Simulation summary

MS-PBEl run on Ni2Se (Cmcm), uniaxial strain ∥ [001]: +2% finished: average DOS within approximately ±0.2 eV of the Fermi level = 1.021 states/eV per atom
LAK run on Rb2Ag2ZrSe4 (C222), at 1 GPa finished: median of the energy distribution of optical transitions = 5.614 eV
PBEsol run on BeZnSe2 (Pm) (remark: doubtful: it relaxed to a cell whose proportions differ from the given one's by over 8%) finished: average volume per atom = 20 Å3/atom
HSE06 run on Pb2SnSTe2 (I4/mmm), pressure: 4.5 GPa finished: cell parameter a = 4.360 Å, c = 18.31 Å, mass density = 7.828 g/cm^3, avg. NN distance r_NN = 2.970 Å, minimum first-shell distance around Pb = 2.856 Å, longest Pb–neighbour distance in the first coordination sphere = 3.215 Å
GAM run on In5P3Sb2 (Imm2), (001) biaxial strain, ε = +1.5% finished: ΔE vs. the undeformed cell = 2.821 meV atom⁻¹, half-trace of the in-plane stress tensor (compression negative) = 0.990 GPa
r²SCAN run on ZrFe5B2 (Immm), treated as non-magnetic finished: average volume per atom = 10 Å3/atom
HSE06 run on HfRh3B (Pm-3m) (remark: doubtful: it includes the strain energy of another functional's geometry) finished: formation energy = -1.0 eV per atom
HSE06 run on PbSn2S3 (P-3m1) finished: formation energy = -0.4 eV per atom
MACE-MPA-0 (machine-learned potential) run on TiMoTaC3 (P3m1) finished: average volume per atom = 11 Å3/atom
HSE12s run on copper aluminum telluride (I-42d), uniaxial strain ∥ [100]: -1.6% finished: computed band gap = 2.3 eV [observed: unstrained CuAlTe2 (I-42d): band gap = 2.06 eV]
PBEsol run on RbKN6 (I422) finished: average volume per atom = 17 Å3/atom
HSE06+D3 run on germanium(IV) iodide (C2/c) (remark: doubtful) finished: m_e* = 1.94 m_e